{"formula": "Fe1 Mg2 O6 V1", "sg": "P4/mmm", "xc": "DFT-PBE", "net magnetic moment [μB per atom]": 0.24}
{"formula": "Ni1 Si1 V1", "sg": "F4̄3m", "case": "constrained to the TaNiSi lattice", "xc": "DFT (LDA)", "net magnetic moment [μB per atom]": 0.30}
{"formula": "Sb2RuFeO6", "sg": "Pmm2", "xc": "DFT-PBEsol", "remark": "doubtful", "net magnetic moment [μB per atom]": 0.33}
{"formula": "C1 Ga1 Ge1 V1", "sg": "P3m1", "xc": "DFT-PBEsol", "net magnetic moment [μB per atom]": 0.20}
{"formula": "C1 Fe1 O2 Sr1", "sg": "P4/mmm", "xc": "DFT (LDA)", "net magnetic moment [μB per atom]": 0.31}
{"formula": "Ca1 Ga3 Mn1", "sg": "P4/mmm", "xc": "DFT-PBE", "net magnetic moment [μB per atom]": 0.19}
{"formula": "Al1 Cr4 Cu1 S8", "sg": "F4̄3m", "case": "pressure: 4 GPa", "xc": "SCAN", "net magnetic moment [μB per atom]": 0.86}
{"formula": "Ba3 O8 Ti3", "sg": "C2/m", "case": "under uniaxial strain of +2% in the [100] direction", "xc": "DFT-r2SCAN", "net magnetic moment [μB per atom]": 0.14}
{"formula": "Ir1 Ni1 O6 Sr2", "sg": "I4/m", "xc": "DFT (LDA)", "net magnetic moment [μB per atom]": 0.00}
{"formula": "Co1 Fe1", "sg": "R3̄m", "xc": "DFT-r2SCAN", "net magnetic moment [μB per atom]": 2.28, "measured": "Co1 Fe1 (ordered CsCl type, Pm-3m): saturation moment per atom 2.5 μB (298 K, atomically ordered, approximate value)"}
{"formula": "L10 NiFe", "sg": "P4/mmm", "case": "-0.5% biaxial strain in the (001) plane", "xc": "PW91", "net magnetic moment [μB per atom]": 1.62, "measured": "unstrained Fe0.5Ni0.5 (alloy, Fm-3m): saturation moment per atom 1.65 μB (magnetisation)"}
{"formula": "C14 HfFe₂", "sg": "P6₃/mmc", "xc": "DFT-PBEsol", "net magnetic moment [μB per atom]": 0.92, "measured": "HfFe2 (MgCu2 type, Fd-3m): saturation moment per atom 0.973 μB"}
{"formula": "Sr₂RhO₄ (distrontium rhodate)", "sg": "I4/mmm", "xc": "DFT-r2SCAN", "net magnetic moment [μB per atom]": 0.16}
{"formula": "CoNi2Fe3", "sg": "P3m1", "xc": "DFT-PBEsol", "net magnetic moment [μB per atom]": 1.77}
{"formula": "Re1 S1 Se3 W1", "sg": "P3m1", "case": "pressure: 4 GPa", "xc": "PBE+D3(BJ)", "net magnetic moment [μB per atom]": 0.00}
{"formula": "O8 Ta3 V1", "sg": "P2/m", "case": "+2% (001) biaxial strain, out-of-plane dimension fixed", "xc": "DFT-PBE", "net magnetic moment [μB per atom]": 0.23}
{"formula": "Mn3 O12 Tl4 V3", "sg": "F222", "xc": "PBE+U", "net magnetic moment [μB per atom]": 0.31}
{"formula": "O5 Re1 Sn1", "sg": "Amm2", "xc": "DFT-PBEsol", "net magnetic moment [μB per atom]": 0.07}
{"formula": "Fe3NiSi", "sg": "P213", "case": "+3.6% biaxial strain in the (001) plane", "xc": "DFT-PBEsol", "net magnetic moment [μB per atom]": 1.37}
{"formula": "MnCoP", "sg": "P-62m", "xc": "DFT-PBE", "net magnetic moment [μB per atom]": 1.01, "measured": "MnCoP (Pnma): saturation moment per atom 1 μB (approximate)"}
{"formula": "MnTe", "sg": "Fm-3m", "xc": "DFT-PBEsol", "net magnetic moment [μB per atom]": 2.05}
{"formula": "Cr1 O6 Sr2 Ti1", "sg": "P4/mmm", "xc": "RPBE", "net magnetic moment [μB per atom]": 0.20}
{"formula": "Bi2 Dy1 I1 O4", "sg": "P4/mmm", "xc": "DFT-PBE", "net magnetic moment [μB per atom]": 0.62}
{"formula": "Ag1 Co1 O6 Sn2", "sg": "C222", "xc": "DFT-r2SCAN", "net magnetic moment [μB per atom]": 0.00}